{"compound": "VGe2", "space_group": "I4/mmm", "method": "r²SCAN", "lowest optical phonon at the zone centre (negative if imaginary) [cm⁻¹]": 166.4}
{"compound": "CsScS2", "space_group": "C2/c", "method": "r²SCAN+SOC", "hole mass (harmonic mean over directions) [m_e]": 1.623}
{"compound": "fluorite-type SrCl2", "space_group": "Fm-3m", "system": "uniaxially strained by -1.6% along [110]", "method": "MACE-MPA-0+D3(BJ) (machine-learned potential)", "energy relative to the unstrained cell [meV/atom]": 0.742, "uniaxial stress, positive in tension [GPa]": -0.525}
{"compound": "Li4AgCl5", "space_group": "R-3m", "method": "GGA-PBEsol", "elastic constant C13 [GPa]": 25.90, "elastic constant C33 [GPa]": 68.60, "elastic constant C44 [GPa]": 13.91, "Poisson's ratio (Hill average)": 0.308, "longitudinal speed of sound in a polycrystal [km/s]": 4.405, "transverse speed of sound in a polycrystal [km/s]": 2.322}
{"compound": "Cd2PbHgSTe3", "space_group": "Pm", "method": "GW (G₀W₀@HSE06)", "theoretical band gap [eV]": 1.11}
{"compound": "KHS", "space_group": "P21/m", "system": "-2.4% equibiaxial strain in (001)", "method": "PET-OMAD-S (machine-learned potential)", "volume [Å³ per atom]": 21.4}
{"compound": "Sn2AlTaO6", "space_group": "R-3", "method": "HSE", "elastic constant C13 [GPa]": 64.19, "elastic constant C33 [GPa]": 280.3, "elastic constant C44 [GPa]": 71.36, "Poisson's ratio (Hill average)": 0.247, "longitudinal speed of sound in a polycrystal [km/s]": 5.878, "transverse speed of sound in a polycrystal [km/s]": 3.405}
{"compound": "Ca4H6BrCl", "space_group": "C2/m", "system": "+1.5% equibiaxial strain in (010)", "method": "GGA-PBEsol", "energy relative to the unstrained cell [meV/atom]": 1.722, "mean in-plane stress, positive in tension [GPa]": 1.270}
{"compound": "YIn2AlN4", "space_group": "Pm", "method": "r²SCAN", "density [g/cm³]": 5.672, "mean distance to the nearest neighbour [Å]": 2.042, "lattice constant a [Å]": 5.458, "lattice constant b [Å]": 3.483, "lattice constant c [Å]": 6.184, "β of the conventional cell [°]": 90.61}
{"compound": "La2AgIn3", "space_group": "P3m1", "system": "P = 3 GPa", "method": "r²SCAN", "change in volume [%]": -4.691}
{"compound": "Mg2Pb2PAs3", "space_group": "C2", "method": "GGA-PBEsol", "volume [Å³ per atom]": 28.3}
{"compound": "Cu2TeBr6", "space_group": "R-3", "system": "uniaxially strained by -2.4% along [1-100]", "method": "rev-vdW-DF2", "energy relative to the unstrained cell [meV/atom]": 1.783, "uniaxial stress, positive in tension [GPa]": -0.824}
{"compound": "Ga3BP4", "space_group": "R3m", "system": "uniaxially strained by +1% along [0001]", "method": "r²SCAN", "lowest optical phonon at the zone centre (negative if imaginary) [cm⁻¹]": 74.12}
{"compound": "LaAg2GeSi", "space_group": "I4mm", "system": "+1.2% equibiaxial strain in (001)", "method": "HISS", "density of states within about 0.2 eV of the Fermi level [states/eV per atom]": 0.205, "energy relative to the unstrained cell [meV/atom]": 3.127, "mean in-plane stress, positive in tension [GPa]": 1.873}
{"compound": "NbV2RuN4", "space_group": "P3m1", "method": "PET-MAD-S 1.6 (machine-learned potential)", "lowest optical phonon at the zone centre (negative if imaginary) [cm⁻¹]": 136.6}
{"compound": "Hf4Ta4Se3S", "space_group": "I4mm", "method": "r²SCAN+D3(BJ)", "density of states within about 0.4 eV of the Fermi level [states/eV per atom]": 0.484}
{"compound": "SrTeSO6", "space_group": "R3", "method": "HSE06+D3", "density [g/cm³]": 2.847, "mean distance to the nearest neighbour [Å]": 1.714, "lattice constant a [Å]": 6.178, "lattice constant c [Å]": 18.18, "mean distance from S to its 3 nearest neighbours [Å]": 1.443, "mean distance from Te to its 3 nearest neighbours [Å]": 1.801}
{"compound": "Rh3NiGa2", "space_group": "P-3m1", "method": "LDA", "remark": "doubtful: it includes the strain energy of another functional's geometry", "formation energy [eV per atom]": -0.48}
{"compound": "RbBiSeTe", "space_group": "R3m", "system": "using the RbBiSTe cell parameters", "method": "GGA-PBEsol", "theoretical band gap [eV]": 1.24}
{"compound": "La2PtAg", "space_group": "P4/mmm", "method": "GGA-PBEsol", "volume [Å³ per atom]": 24.9}
{"compound": "Sc4PSb3", "space_group": "Cmmm", "method": "GGA-PBEsol", "formation energy [eV per atom]": -1.08}
{"compound": "CsOsF6", "space_group": "R-3", "system": "-3% uniaxial strain along [1-100]", "method": "GGA-PBEsol", "lowest optical phonon at the zone centre (negative if imaginary) [cm⁻¹]": 52.41}
{"compound": "NO2", "space_group": "P-1", "system": "at 4 GPa", "method": "SevenNet-l3i5+D3(BJ) (machine-learned potential)", "remark": "without LO-TO splitting", "highest zone-center phonon [cm⁻¹]": 1863, "expt.": "NO2 (Im-3) at ambient pressure: highest zone-centre phonon 1724 cm⁻¹ (Raman)"}
{"compound": "Nb6MoW3", "space_group": "Amm2", "method": "HSE", "formation energy [eV per atom]": -0.06}